Calculated properties

Compound  Symmetry  System  Functional  Result  experimental value
GaAs  I-4m2  S_As, 1-in-16 doping, with -3% equibiaxial strain parallel to (001)  MACE-MPA-0 (machine-learned potential)  substitution energy -0.25 eV  -
CdCl2  R-3m  isolated sheet, 4-layer stack  HSE06 hybrid DFT  computed Eg^dir 4.835 eV  bulk CdCl2 (R-3m): band gap = 6.4 eV (single crystal, near-normal-incidence reflectance)
3C-SiC(110) surface  F-43m  d_slab = 15.4 Å, hydrogen termination  PBE0@PBE  computed energy gap 3.23 eV  bulk SiC (F-43m): band gap = 2.42 eV (2 K)
InCl  Cmcm  -  GGA-PBEsol  average volume per atom 27.4 A^3/atom  InCl (P213): volume = 29.56 Å³/atom (diffraction)